With DFT-PBE, we obtain for zinc-blende CdSe in F-43m a G_VRH of 15.35 GPa, an E_Hill of 41.40 GPa, a C11 of 57.52 GPa, a C12 of 39.69 GPa, a C44 of 22.08 GPa and a VRH Poisson's ratio of 0.349. Experimentally, CdSe (F-43m) has a Young's modulus of 53 GPa (film, on GaSb (211)B substrate, nanoindentation). Experimentally, CdSe (P63mc) has a shear modulus of 15 GPa (polycrystal, 298 K) and a Poisson's ratio of 0.38 (polycrystal, 295 K, from pulse-echo speeds of sound).

Calculations on As2SSe2 in Cm with MACE-MPA-0+D3(BJ) (machine-learned potential) yield a lowest q = 0 optical phonon frequency ν_opt (minus sign if imaginary) of 33.49 cm⁻¹.

With GLLB-SC, we obtain for a sheet of SnZnSe2 in R3m (1 layer) a calculated bandgap of 2.4 eV.

With PBE+D3(BJ), we obtain for a 2D sheet of AlGaTe2 in P3m1 (1 monolayer) a ΔE_f of -0.2 eV/atom.

With DFT-PBE, we obtain for a Ta_{Zr} center in HfO4Zr in Pban (substituted fraction x = 1/4) (remark: doubtful: it includes the strain energy of another functional's geometry) a substitution energy of 3.3 eV.

Calculations on neutral antisite vanadium on the Hf sublattice (site 2 of 2) in Hf2O8TiV in Cmm2 (24-atom supercell) with MS2 yield a density of states within about 0.4 eV of the Fermi energy of 0.158 states/eV per atom, a spin polarisation in the vicinity of the Fermi level of 99.87 %, a total magnetic moment per cell of 3 μ_B and a maximum spin magnetic moment on a single atom of 1.091 μ_B.

With DFT-PBEsol, we obtain for GaF3 in Pm-3m a volume of 13 Å³/atom. Experimentally, GaF3 (R-3c) has a volume of 11.77 Å³/atom (293 K, diffraction).

With DFT (r2SCAN), we obtain for Ge2O8SnZr in C222 (remark: doubtful: it includes the strain energy of another functional's geometry) a ΔE_f of -2.2 eV/atom.

With DFT (LDA), we obtain for the (0001) surface of Fe3Co2 in R-3m (8.2 Å film) a density of states within about 0.2 eV of the Fermi energy of 1.009 states/eV per atom, a spin polarisation in the vicinity of the Fermi level of -38.20 % and a maximum spin magnetic moment on a single atom of 2.518 μ_B.

Calculations on Ge substituting for Ga in a sheet of InGaSSe (1 in 9) with PBEsol+D3 yield a workfunction of 4.8 eV.

With RPBE, we obtain for the (111) face of cubic diamond (C) (12.3-Å-thick slab passivated with hydrogen) a valence band maximum below the vacuum level of 3.4 eV.

Calculations on B20 RhGe in P213 with optB88-vdW (remark: doubtful) yield a density of states within about 0.4 eV of the Fermi energy of 0.320 states/eV per atom.

With hybrid DFT (HSE06), we obtain for a 2D sheet of AlCl3 in C2/m (3 layers thick) a valence band maximum below the vacuum level of 8.8 eV.

With RPBE, we obtain for Li substituting for Zn in InGaZnO4 in R3m (1 in 4) a substitution energy of 1.1 eV.

Calculations on α-GeSe with DFT (LDA) yield a ΔE_f of -0.2 eV/atom. In the lab, GeSe (Pnma) shows a formation enthalpy of -50.3 kJ/mol (298.15 K).

With DFT (r2SCAN), we obtain for a neutral Cu vacancy in CuCrS2 in R3m (28-atom cell) a mean outward NN displacement Δr around the defect of 0.012 angstrom and a largest displacement magnitude among host-lattice atoms of 0.107 angstrom.